DFT results

| Compound | Symmetry | System | Method | Remark | Result | observed |
|---|---|---|---|---|---|---|
| CdAsP | I212121 | - | PET-MAD-S 1.6 (machine-learned potential) | - | volume per atom 24.1 Å³ per atom | - |
| rhombohedral AsO3Y | R3m | - | PET-MAD-S 1.6 (machine-learned potential) | - | lowest zone-centre optic mode frequency (negative when imaginary) 134.6 cm-1; direction-averaged lattice contribution to the thermal conductivity at 300 K 6.303 W/(m K); basal-plane (⊥ c) lattice thermal conductivity at T = 300 K 6.644 W/(m K); lattice thermal conductivity in the c direction at 300 K 5.621 W/(m K); mean κ_lat of the monoisotopic crystal at T = 300 K 6.305 W/(m K) | - |
| tetragonal CuGaPt2 | P4/mmm | - | DFT-PBEsol | - | density of states N(E) averaged over approximately E_F ± 0.2 eV 0.195 states/eV per atom; average v_F 5.103 10⁵ m/s | - |
| tetragonal AgFPbTe | P4/nmm | - | hybrid DFT (HSE06) | - | theoretical E_g 1.50 eV | - |
| tetragonal AgIn4Ni | P4/mmm | - | DFT-PBEsol | - | density of states N(E) averaged over approximately E_F ± 0.2 eV 0.377 states/eV per atom | - |
| tetragonal AlInMn | P42/mmc | - | DFT (r2SCAN) | not the ground state; doubtful | volume per atom 19.7 Å³ per atom | - |
| titanium dioxide(B) | - | uniaxial strain ∥ [001]: +1.5% | DFT (LDA) | - | strain energy per atom 1.763 meV/atom; uniaxial stress (+ tensile, − compressive) 3.253 GPa | - |
| tetragonal AgAlMg2Te4 | I-42m | at a pressure of 1.5 GPa | DFT-PBEsol | - | a-axis length 6.296 angstrom; lattice parameter c 12.33 angstrom; D_calc 4.713 g/cm3; average nearest-neighbour interatomic distance 2.656 angstrom | - |
| trigonal Bi2CsIn5 | P3m1 | - | DFT-PBEsol | - | volume per atom 35.0 Å³ per atom | - |
| ZnGaAsO | Pca21 | - | DFT-PBEsol | doubtful: the gap is so narrow that the bands may be inverted | m_e* 0.06 m_0 | - |
| Ta4BN | I-4m2 | - | DFT-PBEsol | - | bulk resistivity at room temperature 98.9 μΩ cm | - |
| Zn3Al | Pm-3m | - | DFT (r2SCAN) | - | density of states N(E) averaged over approximately E_F ± 0.4 eV 0.270 states/eV per atom | - |
| rhombohedral IrTi3Zr2 | R-3m | - | DFT-PBEsol | - | enthalpy of formation -0.46 eV per atom | - |
| D022 VPd3 | I4/mmm | -1% biaxial strain in the (001) plane | AM05+SOC | - | density of states N(E) averaged over approximately E_F ± 0.2 eV 0.871 states/eV per atom; maximum local spin moment 0.411 μB; maximum absolute site-resolved orbital moment m_orb 0.006 μB | - |
| VAu3Cu2 | P4/mmm | - | DFT (r2SCAN) | not the ground state; doubtful | enthalpy of formation -0.01 eV per atom | - |
| monoclinic Cd5Se4Te2Zn | Cm | - | rev-vdW-DF2 | doubtful: the gap is so narrow that the bands may be inverted | m_e* 0.04 m_0 | - |
| InGaN2 | R3m | -1% biaxial strain in the (0001) plane | mBJ | - | theoretical minimum vertical band gap 1.251 eV | In0.5Ga0.5N (alloy, wurtzite, P63mc): band gap = 1.75 eV (film, 295 K, optical absorption) |
| orthorhombic AsBiSr | Cmcm | - | hybrid DFT (HSE06) | doubtful: it includes the strain energy of another functional's geometry | enthalpy of formation -0.73 eV per atom | - |
| monoclinic MgSe2 | C2/m | - | DFT-PBEsol | - | volume per atom 24.2 Å³ per atom | - |
| Nb2Ru | P-3m1 | on the lattice of Hf2Ru | DFT (r2SCAN) | - | lowest zone-centre optic mode frequency (negative when imaginary) 122.2 cm-1 | - |
| Ba4Ge3O10 | I4/mmm | +0.75% uniaxial strain along [110] | DFT-PBEsol | - | theoretical E_g 0.53 eV | - |
| tetragonal AuCaCuGe2 | I-4m2 | - | r2SCAN+rVV10 | - | theoretical E_g 0.00 eV | - |
| tetragonal PPt5Ti | P4/mmm | strained +2.25% in shear between [110] and [001] | DFT-PBEsol | without LO-TO splitting | ω_max(Γ) 360 cm-1 | - |
| 4H-SnS2 | P63mc | at 3 GPa | r2SCAN0 | - | theoretical E_g 2.73 eV | SnS2 (4-layer polytype, P63mc) at ambient pressure: band gap = 2.22 eV (optical absorption) |
| trigonal CaGe2YZn2 | P-3m1 | - | PET-OMat-S (machine-learned potential) | - | lowest zone-centre optic mode frequency (negative when imaginary) 57.49 cm-1 | - |
| monoclinic BiLi2Te4Y | P2/m | - | DFT (r2SCAN) | without LO-TO splitting | ω_max(Γ) 206 cm-1 | - |
| Cd5SSeTe3 | R3m | - | DFT-PBEsol | - | elastic stiffness c44 12.44 GPa; ν (Hill average) 0.355; polycrystalline longitudinal sound velocity 3.386 km s⁻¹; transverse wave speed c_T in a polycrystalline solid 1.606 km s⁻¹; Debye temperature Θ_D from the average sound velocity 171.4 K | - |
| orthorhombic GaInSSe | Pmn21 | - | DFT (r2SCAN) | doubtful: it relaxed to a cell whose proportions differ from the given one's by over 8% | m_e* 0.42 m_0 | - |
| tetragonal Cu6NiRh | P4/mmm | - | DFT-PBEsol | - | bulk modulus B_0 189 GPa | - |
| tetragonal CdMgZn2 | I4/mmm | - | DFT-PBEsol | - | volume per atom 17.3 Å³ per atom | - |
| trigonal AgCl6IrK2 | P-3m1 | uniaxial strain ∥ [1-100]: +1% | MACE-MPA-0 (machine-learned potential) | - | lowest zone-centre optic mode frequency (negative when imaginary) -31.47 cm-1 | - |
| monoclinic Be2S3TeZn2 | Cm | - | DFT-PBEsol | - | theoretical minimum vertical band gap 1.973 eV | - |